Computed values

1. BaIrF6 [R-3m]: vdW-DF2 density of states N(E) averaged over approximately E_F ± 0.4 eV 0.612 states/eV per atom, spin polarization P close to the Fermi level -63.01 %, highest spin moment of any atom 0.697 μB
2. Mg5AgSn4 [P4/mmm]: PET-OMAD-S (machine-learned potential) bulk modulus B 50 GPa
3. Ga2InLaPt [P4/nmm, tetragonal], (100) face, slab thickness = 8.8 Å: HISS+SOC density of states N(E) averaged over approximately E_F ± 0.2 eV 0.421 states/eV per atom
4. γ-Si3N4 [Fd-3m]: GW (G₀W₀@r2SCAN) calculated energy band gap 5.11 eV; vs measured: band gap 4.85 eV (powder, soft X-ray emission and absorption)
5. Ru2Sn3Zr3 [P-62m, hexagonal]: TM density of states N(E) averaged over approximately E_F ± 0.4 eV 0.463 states/eV per atom
6. tetragonal germania, point defect Te_Ge, 12.5% Te-doped: HSE06 calculated max. energy gap near E_F 1.684 eV, calculated highest occupied to lowest unoccupied eigenvalue gap 1.684 eV; vs measured: undoped GeO2 (rutile, P42/mnm): band gap 4.68 eV (10 K, optical absorption)
7. ordered In0.375Ga0.375Al0.25P [Pmm2, orthorhombic], neutral point defect Al_In (site 2 of 2), 64-atom supercell: AM05 calculated max. energy gap near E_F 1.364 eV, calculated highest occupied to lowest unoccupied eigenvalue gap 1.364 eV
8. CCr2N3Ti2 [R-3m, rhombohedral]: HSE06 density of states N(E) averaged over approximately E_F ± 0.4 eV 0.294 states/eV per atom, spin polarization P close to the Fermi level 30.29 %, highest spin moment of any atom 2.570 μB
9. K4NiO4 [C2/m, monoclinic]: optPBE-vdW calculated energy band gap 0.00 eV
10. Au2BiMg [P4/mmm, tetragonal], (110) face, slab thickness = 7.3 Å: HSE06 (remark: doubtful: it includes the strain energy of another functional's geometry) surface energy γ 0.56 J m⁻²
11. InMg3Pd2 [P4/mmm, tetragonal], (110) face, slab thickness = 4.4 Å: HSE06 calculated energy band gap 0.00 eV
12. Al4Cu3Pt2 [P2/m, monoclinic], neutral point defect B_i, 36-atom supercell: PBEsol density of states N(E) averaged over approximately E_F ± 0.4 eV 0.353 states/eV per atom